Si$_{5}$CGe$_{4}$ (R3m, #160), +3% uniaxial strain along [1-100]
functional: PET-OMAD-S (machine-learned potential)
average volume per atom: 19.2 Å^3/atom

cubic aluminum phosphide, -0.8% biaxial strain in the (111) plane
functional: PBEsol
average volume per atom: 20.3 Å^3/atom

LiAsSe$_{2}$ (C2/m, #12), started as P-1
functional: PET-MAD-S 1.6 (machine-learned potential)
average volume per atom: 22.4 Å^3/atom
lab value: LiAsSe2 (Cc): volume 21.74 Å³/atom (100 K, diffraction)

VAlCSi (R3m)
functional: PBE
average volume per atom: 12.0 Å^3/atom

SnSiO4 (Cmmm), +0.75% biaxial strain in the (010) plane
functional: PW91
average volume per atom: 10.6 Å^3/atom

ZrTi$_{3}$Si$_{4}$ (Pm, #6), -2.4% uniaxial strain along [100]
functional: PBEsol
average volume per atom: 15.1 Å^3/atom

Zr$_{4}$GeSi$_{7}$ (C2, #5)
functional: PBEsol
average volume per atom: 16.4 Å^3/atom

Sr$_{3}$Hf$_{2}$ZrO$_{9}$ (P-3m1, #164)
functional: SevenNet-0 (machine-learned potential)
average volume per atom: 14.4 Å^3/atom